PdNi7 [C2/m] | PET-OMat-S (machine-learned potential) | energy of formation: 0.02 eV per atom
MgSnN2 [R3m], +2% uniaxial strain along [0001] | LDA | calculated band gap: 0.00 eV [measured: unstrained MgSnN2 (alloy, Fm-3m): band gap = 2.3 eV]
RuCu [Pm-3m, cubic] | PBE (remark: doubtful: it includes the strain energy of another functional's geometry) | energy of formation: 0.47 eV per atom
MgPbBi2 [P4/mmm, tetragonal], +1.2% biaxial strain in the (001) plane | PBEsol | lattice constant a: 4.072 Å | lattice constant c: 6.894 Å | density: 9.436 g/cm³ | mean distance to the nearest neighbour: 3.268 Å | shortest distance from Pb to its first shell of neighbours: 3.427 Å | longest distance from Pb to its first shell of neighbours: 3.447 Å
MgLiP [P-62m, hexagonal] | PBE | density: 2.165 g/cm³ | mean distance to the nearest neighbour: 2.563 Å | lattice constant a: 6.550 Å | lattice constant c: 3.852 Å | mean distance from the Li site to its 4 nearest neighbours: 2.515 Å
Lu3In2P5 [C2/m, monoclinic] | SevenNet-l3i5 (machine-learned potential) | shear modulus (Hill average): 30.59 GPa | Young's modulus (Hill average): 82.33 GPa | Poisson's ratio (Hill average): 0.346 | longitudinal speed of sound in a polycrystal: 4.270 km/s | transverse speed of sound in a polycrystal: 2.073 km/s | elastic Debye temperature: 250.5 K
HfSiO4 [Pmc21] | MACE-MPA-0 (machine-learned potential) | volume: 17.4 Å³ per atom [measured: HfSiO4 (I41/amd): volume = 10.73 Å³/atom (diffraction)]
WMo3S8 [Pmm2, orthorhombic], at 1.5 GPa | GFN1-xTB (tight binding) (remark: doubtful: it relaxed to a cell whose proportions differ from the given one's by over 8%) | volume: 17.1 Å³ per atom